K2CuGa3Se6 (C2/c): theory against experiment

Volume. In the lab it is 26.18 Å³/atom (293 K, diffraction). Calculations give 24.64 Å³/atom with LDA, 26.57 Å³/atom with revTPSS, 25.78 Å³/atom with r²SCAN+rVV10, 26.43 Å³/atom with rev-vdW-DF2, 26.67 Å³/atom with optB88-vdW, 26.12 Å³/atom with r²SCAN0, 27.14 Å³/atom with LAK, 26.34 Å³/atom with r²SCAN, 26.77 Å³/atom with HSE06, 29.14 Å³/atom with BLYP, 26.19 Å³/atom with vdW-DF3-opt2, 25.85 Å³/atom with PBEsol, 26.7 Å³/atom with PBE0 and 27.39 Å³/atom with PBE.